Calculated properties

With r2SCAN meta-GGA, we obtain for Na3U4O12 (Im-3) (remark: the magnetic order is undecided) a largest atomic moment of 0.69 μB, a magnetisation of 0.00 T and a size of the spin polarisation at Fermi level of 0.00 %.
Calculations on Ba2NbVO6 (I4/mmm) with r2SCAN meta-GGA yield a largest atomic moment of 1.42 μB, a magnetisation of 0.00 T, a size of the spin polarisation at Fermi level of 0.00 % and a lead of parallel spins over the best other order of -26 meV per magnetic atom.
Calculations on Cd4MnTe5 (I-4) with r2SCAN meta-GGA yield a largest atomic moment of 4.40 μB, a magnetisation of 0.00 T and a lead of parallel spins over the best other order of -5 meV per magnetic atom.
With r2SCAN meta-GGA, we obtain for MnNi4Ga3 (P4/mmm) a largest atomic moment of 3.73 μB, a magnetisation of 0.00 T, a size of the spin polarisation at Fermi level of 0.00 % and a lead of parallel spins over the best other order of -11 meV per magnetic atom.
With r2SCAN meta-GGA, we obtain for FeSiB (C2/m) a largest atomic moment of 1.08 μB, a magnetisation of 0.00 T, a size of the spin polarisation at Fermi level of 0.00 % and a lead of parallel spins over the best other order of -44 meV per magnetic atom.
With r2SCAN meta-GGA, we obtain for Hf2Co3Ni4 (C2) a largest atomic moment of 1.55 μB, a magnetisation of 0.48 T, a size of the spin polarisation at Fermi level of 36 % and a lead of parallel spins over the best other order of 28.1 meV per magnetic atom.
With r2SCAN meta-GGA, we obtain for GdNi2Sn (Pmma) (remark: the magnetic order is undecided) a largest atomic moment of 7.03 μB, a magnetisation of 1.15 T, a size of the spin polarisation at Fermi level of 8 % and a lead of parallel spins over the best other order of 4 meV per magnetic atom.
Calculations on Li4EuIn (F-43m) with r2SCAN meta-GGA yield a largest atomic moment of 6.98 μB, a magnetisation of 0.00 T, a size of the spin polarisation at Fermi level of 0.00 % and a lead of parallel spins over the best other order of -49 meV per magnetic atom.
With r2SCAN meta-GGA, we obtain for La4Re6O19 (I23) a largest atomic moment of 0.37 μB, a magnetisation of 0.00 T, a size of the spin polarisation at Fermi level of 0.00 % and a lead of parallel spins over the best other order of -6 meV per magnetic atom.
With r2SCAN+U, we obtain for La4Co3O9 (Pnma) a largest atomic moment of 2.48 μB, a magnetisation of 0.00 T and a lead of parallel spins over the best other order of -64 meV per magnetic atom.
With r2SCAN meta-GGA, we obtain for Ni3Zn (I4/mmm) a largest atomic moment of 0.72 μB, a magnetisation of 0.41 T, a size of the spin polarisation at Fermi level of 62 % and a lead of parallel spins over the best other order of 34 meV per magnetic atom.
Calculations on Zr5Co4Ni (C2/m) with r2SCAN meta-GGA yield a largest atomic moment of 0.98 μB, a magnetisation of 0.00 T, a size of the spin polarisation at Fermi level of 0.00 % and a lead of parallel spins over the best other order of -38 meV per magnetic atom.
Calculations on CaVF5 (C2/c) with r2SCAN meta-GGA yield a largest atomic moment of 1.50 μB, a magnetisation of 0.00 T and a lead of parallel spins over the best other order of -4 meV per magnetic atom.
With r2SCAN meta-GGA, we obtain for Ti2TaNb (Fm-3m) a largest atomic moment of 0.99 μB, a magnetisation of 0.00 T, a size of the spin polarisation at Fermi level of 0.00 % and a lead of parallel spins over the best other order of -59 meV per magnetic atom.
With r2SCAN meta-GGA, we obtain for KYCu2O4 (P4/mmm) a largest atomic moment of 0.47 μB, a magnetisation of 0.00 T and a lead of parallel spins over the best other order of -40 meV per magnetic atom.
With r2SCAN meta-GGA, we obtain for TbCo2Ni3 (Cmmm) (remark: 4f moments left out) a largest atomic moment of 1.89 μB, a magnetisation of 0.65 T, a size of the spin polarisation at Fermi level of 48 % and a lead of parallel spins over the best other order of 21 meV per magnetic atom.
In the lab, Sr2CuO3 (Immm) shows an ordered moment of 0.06 μB (for Cu, by neutron diffraction, on a single crystal). With r2SCAN meta-GGA, we obtain for Sr2CuO3 (Immm) a largest atomic moment of 0.46 μB, a magnetisation of 0.00 T and a lead of parallel spins over the best other order of -75 meV per magnetic atom.
Calculations on Sc15RuW16N48 (P1) with r2SCAN meta-GGA (remark: the magnetic order is undecided) yield a largest atomic moment of 0.64 μB, a magnetisation of 0.01 T and a lead of parallel spins over the best other order of 0.0 meV per magnetic atom.
With r2SCAN0, we obtain for Ga7Rh8RuF48 (R-3) (remark: the magnetic order is undecided) a largest atomic moment of 0.67 μB and a magnetisation of 0.02 T.
With r2SCAN meta-GGA, we obtain for Sr8V6O19 (Amm2) (remark: the magnetic order is undecided) a largest atomic moment of 1.27 μB, a magnetisation of 0.00 T and a lead of parallel spins over the best other order of -6 meV per magnetic atom.
With r2SCAN+rVV10, we obtain for Zr2TiTe4 (C2/m) a largest atomic moment of 1.13 μB, a magnetisation of 0.00 T, a size of the spin polarisation at Fermi level of 0.00 % and a lead of parallel spins over the best other order of -9 meV per magnetic atom.
With r2SCAN+U, we obtain for Sc2VO5 (P1) (remark: the magnetic order is undecided) a largest atomic moment of 1.47 μB and a magnetisation of 0.13 T.
With r2SCAN meta-GGA, we obtain for Fe2Zn11 (I-43m) a largest atomic moment of 2.21 μB, a magnetisation of 0.24 T, a size of the spin polarisation at Fermi level of 73 % and a lead of parallel spins over the best other order of 4 meV per magnetic atom.
Calculations on TiRhGe (Ima2) with r2SCAN meta-GGA yield a largest atomic moment of 0.48 μB, a magnetisation of 0.14 T and a size of the spin polarisation at Fermi level of 4 %.
Calculations on TiV3 (P4/nmm) with r2SCAN meta-GGA yield a largest atomic moment of 1.72 μB, a magnetisation of 0.00 T, a size of the spin polarisation at Fermi level of 0.00 % and a lead of parallel spins over the best other order of -62 meV per magnetic atom.
Measurements on Mn2TiO4 (P4322) find an ordered moment of 4.9 μB (α, for Mn, Mn I site, neutron diffraction). Measurements on Mn2TiO4 (spinel, Fd-3m) find a saturation moment per atom of 0.0643 μB. Calculations on manganese orthotitanate (P4_322) with HSE06 hybrid DFT yield a largest atomic moment of 4.20 μB, a magnetisation of 0.00 T and a lead of parallel spins over the best other order of -51 meV per magnetic atom.
With r2SCAN meta-GGA, we obtain for GdIrGe (Pnma) a largest atomic moment of 7.07 μB, a magnetisation of 0.00 T, a size of the spin polarisation at Fermi level of 0.00 % and a lead of parallel spins over the best other order of -6 meV per magnetic atom.
With r2SCAN+U, we obtain for Cs2CoSiO4 (I-4) a largest atomic moment of 2.51 μB, a magnetisation of 0.00 T and a lead of parallel spins over the best other order of -1 meV per magnetic atom.
With r2SCAN+U, we obtain for Li2Mn2Si2O7 (Ama2) a largest atomic moment of 4.29 μB, a magnetisation of 0.00 T and a lead of parallel spins over the best other order of -3 meV per magnetic atom.
Calculations on Ba17Ca9CrO27 (Cm) with PBE0 (remark: the magnetic order is undecided) yield a largest atomic moment of 3.18 μB and a magnetisation of 0.05 T.
With r2SCAN+U, we obtain for CaCo3V4O12 (P1) (remark: the magnetic order is undecided) a largest atomic moment of 2.55 μB, a magnetisation of 0.00 T and a lead of parallel spins over the best other order of -2 meV per magnetic atom.
Calculations on Ba24Hf5WO36 (P-3) with r2SCAN meta-GGA (remark: the magnetic order is undecided) yield a largest atomic moment of 0.77 μB, a magnetisation of 0.02 T and a lead of parallel spins over the best other order of 0.0 meV per magnetic atom.